Calculated properties

| Crystal | Space group | System | Theory | Remark | Result | experiment |
|---|---|---|---|---|---|---|
| Pd3P2S8 | P-3m1 | - | PET-MAD-S 1.6+D3(BJ) (machine-learned potential) | - | atomic volume 23 Å³ per atom | volume 22.54 Å³/atom (diffraction) |
| HfSn3Se8 | P2/m | - | PBE+D3(BJ) | - | unit cell dimension a 6.663 angstrom; b-axis length 3.801 angstrom; c lattice constant 11.99 angstrom; calculated density 6.376 g/cc; average distance from each atom to its closest neighbor 2.707 angstrom; lattice angle β of the conventional cell 90.69 degrees | - |
| AlCl3 | C2/m | +1.2% biaxial strain in the (001) plane | PBE+D3 | - | directionally averaged hole effective mass (harmonic mean) 1.633 m₀; elastic strain energy 1.956 meV/atom; average in-plane stress (tensile positive) 1.129 GPa | - |
| Sn2HfTiO6 | P4/mmm | - | MACE-MPA-0 (machine-learned potential) | - | formation energy -2.5 eV/atom | - |
| In2AlP2Sb | I-4m2 | +1.5% biaxial strain in the (001) plane | DFT-r2SCAN | - | elastic strain energy 3.318 meV/atom; average in-plane stress (tensile positive) 1.323 GPa | - |
| Fe2CoNi | P4/mmm | - | DFT-PBEsol | - | magnetic moment 1.7 μ_B/atom | - |
| BAl3P2As2 | Pmm2 | - | SevenNet-l3i5 (machine-learned potential) | - | bulk modulus B0 76 GPa | - |
| Mn6Pt5Cu | Pmmm | -2.4% biaxial strain in the (010) plane | DFT-PBE | doubtful | average in-plane stress (tensile positive) -2.801 GPa | - |